SrCaBi3 [C2/c] by rev-vdW-DF2 → calculated E_g 0.0 eV
GaAsSe3Te [P1, #1] by r2SCANh+SOC → calculated E_g 1.7 eV
CaBiS2Br [C2/m, #12], +1% equibiaxial strain in (010) by hybrid DFT (HSE06) → calculated E_g 2.7 eV
Ga2Al2N3As [P3m1, #156], at p = 10 GPa by MN15-L → calculated E_g 0.0 eV
CuAlSnSe4 [I-4], +2% biaxial strain in the (001) plane, other dimensions held by hybrid DFT (HSE06) → calculated E_g 1.8 eV; vs lab value: unstrained CuAlSnSe4 (tetragonal): band gap 1.9 eV
Ta3Zn [Pm-3n, #223] by WC → calculated E_g 0.0 eV
V3Al [P4/mmm, #123] by WC → calculated E_g 0.0 eV; vs lab value: V3Al (A15, Pm-3n): band gap 0 eV (a metal, no gap)
SbSO [I4/mmm, #139], -2% uniaxial strain parallel to [110] by r2SCAN-L → calculated E_g 0.0 eV
BaBi2O4 [R-3m] by GW (G0W0@r2SCAN) → calculated E_g 3.4 eV
ordered In0.5Al0.5BP2 [Pmm2, #25] by PBEsol+D3 → calculated E_g 0.4 eV
KCuH2 [C2/m, #12], +3% strain along [001], no Poisson relaxation by TASK → calculated E_g 2.4 eV
Sc3InN4 [Pm-3m], at 6 GPa by DFT (r2SCAN) → calculated E_g 0.8 eV
cubic magnesium dioxide, -1.5% equibiaxial strain in (001) by RS-DDH → calculated E_g 8.2 eV; vs lab value: MgO2 (Pa-3): optical gap 4.41 eV (nanostructure, UV-Vis absorption)
PtIr2CuAl4 [P4mm, #99] by HISS → calculated E_g 0.0 eV
zinc fluorotitanate [Fm-3m, #225] by MS0 → calculated E_g 4.8 eV
TiRhCu [C2/c, #15], (010) biaxial strain, ε_∥ = +4.5%, ε_⊥ = 0 by hybrid DFT (HSE06) → calculated E_g 0.0 eV
La2Pt4ZnAg3 [C222], -2% biaxial strain in the (100) plane by optB86b-vdW → calculated E_g 0.0 eV
Cu2TiBr6 [R-3, #148] by HSEsol → calculated E_g 1.6 eV
Zr3TiO [Pm-3m, #221] by HISS → calculated E_g 0.0 eV
Hf3RuCN3 [Pm-3m] by SG4 → calculated E_g 0.0 eV
PN2Cl5 [P1] by HSE06+D3(BJ) → calculated E_g 4.3 eV
nickel monophosphide [Cmcm, #63], using the MoP cell parameters by DFT (LDA) → calculated E_g 0.0 eV
ordered Mg0.2Zn0.8Se [R3m, #160] by r2SCANh → calculated E_g 2.6 eV
Pd4Au [Immm], +1.5% biaxial strain in the (010) plane by HSEsol → calculated E_g 0.0 eV